Calculated properties

A (100) slab of F$_{4}$FeMg (thickness ≈ 10 Å, indexed as {110} in the underlying tetragonal cell, Cl substituted for the outermost F) was studied in DFT-r2SCAN, where its magnetic moment per atom equals 0.7 μB per atom.

Within DFT-r2SCAN, a (0001)-oriented surface of C40 Si$_{2}$V (P6$_{4}$22) (film thickness 10.6 Å) is found to have a magnetic moment per atom of 0.3 μB per atom.

monoclinic MgP$_{2}$S$_{6}$Ti (C2) was studied in DFT-HSE06 (remark: not the ground state), where its magnetic moment per atom equals 0.2 μB per atom.

Within DFT-PBE, a (100)-oriented surface of orthorhombic B$_{2}$CoFe (Pmn2$_{1}$) (film thickness 9.0 Å) is found to have a magnetic moment per atom of 0.3 μB per atom.

A (010)-oriented surface of orthorhombic MnNiP (Pnma) (film thickness 3.4 Å) was studied in DFT-PBE, where its magnetic moment per atom equals 1.2 μB per atom.

orthorhombic CoFe$_{2}$ (Cmme) was studied in DFT-PBE, where its magnetic moment per atom equals 2.2 μB per atom.

Within DFT (LDA), the (110) surface of TiCo (Pm-3m) (12.5 Å film) is found to have a magnetic moment per atom of 0.0 μB per atom.

The (010) surface of Fe3Ni2 (Fmmm) (7.6 Å film) was studied in DFT-PBE, where its magnetic moment per atom equals 1.9 μB per atom.

Within DFT-PBEsol, a (11-20)-oriented surface of rhombohedral Mn$_{2}$STe (R3m) (film thickness 6.3 Å) is found to have a magnetic moment per atom of 2.3 μB per atom.

Within PBE+D3(BJ), a nanosheet of rhombohedral ClMnPZn (R3m) (N = 3 layers) (remark: not the ground state; doubtful: the k-mesh, or the interpolation on it, may be too coarse) is found to have a magnetic moment per atom of 1.2 μB per atom.

Within DFT-PBE, a (100)-oriented surface of orthorhombic IrO$_{4}$Sn (Cmmm) (film thickness 13.3 Å) is found to have a magnetic moment per atom of 0.1 μB per atom.

A (110) slab of FeNi (approximately 10 Å thick) was studied in DFT-PBE, where its magnetic moment per atom equals 1.7 μB per atom.

A (110)-oriented surface of tetragonal FeNi$_{2}$ (I4/mmm) (film thickness 8.9 Å) was studied in DFT (LDA), where its magnetic moment per atom equals 1.3 μB per atom.

A nanosheet of CrPtSe$_{4}$ was studied in DFT-PBE, where its magnetic moment per atom equals 0.4 μB per atom.

A (11-20)-oriented surface of 2H-BaMnO$_{3}$ (P6$_{3}$/mmc) (film thickness 8.6 Å) was studied in DFT-PBE (remark: not the ground state), where its magnetic moment per atom equals 0.6 μB per atom.

A (110)-oriented surface of cubic AlCoCu (F-43m) (film thickness 3.9 Å) was studied in DFT-PBEsol, where its magnetic moment per atom equals 0.2 μB per atom.

The (100) surface of Fe2As (P4/nmm) (3.6 Å film) was studied in WC, where its magnetic moment per atom equals 1.5 μB per atom.

fcc Fe was studied in SCAN (remark: not the ground state), where its magnetic moment per atom equals 2.6 μB per atom. In experiments on Fe (fcc, Fm-3m), the saturation moment per atom is 2.5 μB (film, metastable fcc, epitaxial, high-spin, lattice constant 3.65 A).

The (001) surface of Sr2MnO4 (I4/mmm) (12.5 Å film) was studied in AM05 (remark: not the ground state), where its magnetic moment per atom equals 0.4 μB per atom.

Within revPBE, the (110) surface of Fe2CoPd (P4/mmm) (5.7 Å film) is found to have a magnetic moment per atom of 2.0 μB per atom.

rhombohedral Ga$_{3}$O$_{6}$Ti (R3) was studied in DFT-r2SCAN, where its magnetic moment per atom equals 0.1 μB per atom.

Within DFT (LDA), orthorhombic Br$_{3}$Fe$_{4}$P$_{3}$Sr$_{2}$ (Amm2) is found to have a magnetic moment per atom of 0.8 μB per atom.

A (010) film of HfVO4 (about 13 Å thick ({110} on the underlying tetragonal axes), with S for the outermost O) was studied in DFT-HSE06, where its magnetic moment per atom equals 0.2 μB per atom.

A (100) slab of CFe$_{3}$ (thickness ≈ 8 Å, Os substituted for the outermost Fe) was studied in DFT-r2SCAN, where its magnetic moment per atom equals 1.6 μB per atom.

A (100) film of MnFeGe4 (about 9 Å thick) was studied in DFT-PBE, where its magnetic moment per atom equals 0.5 μB per atom.

Within optB88-vdW, rhombohedral Cl$_{3}$Cr is found to have a magnetic moment per atom of 0.8 μB per atom. In experiments on it, the saturation moment per atom is 0.75 μB (rhombohedral low-temperature phase, in a saturating field, 2 K, magnetization).

Within DFT-PBE, a (100)-oriented surface of monoclinic Ni$_{3}$Pd$_{2}$ (C2/m) (film thickness 3.7 Å) is found to have a magnetic moment per atom of 0.7 μB per atom.

The (110) surface of Mn2Fe2Co (C2/m) (11.1 Å film) was studied in optB86b-vdW, where its magnetic moment per atom equals 1.7 μB per atom.

Within DFT (LDA), a (110)-oriented surface of orthorhombic B$_{2}$Fe$_{3}$Ni (Fmm2) (film thickness 7.0 Å) is found to have a magnetic moment per atom of 0.9 μB per atom.

A (110) slab of MnRh (thickness ≈ 8 Å, Fe substituted for the outermost Mn) was studied in DFT-PBEsol, where its magnetic moment per atom equals 1.9 μB per atom.

fcc Co was studied in r2SCAN+rVV10, where its magnetic moment per atom equals 1.8 μB per atom. Experiment gives it a saturation moment per atom of 1.7 μB (fcc, bulk phase value).

The (11-20) facet of AuCrS2 (#166) (7.1 Å film) was studied in DFT (LDA), where its magnetic moment per atom equals 0.8 μB per atom.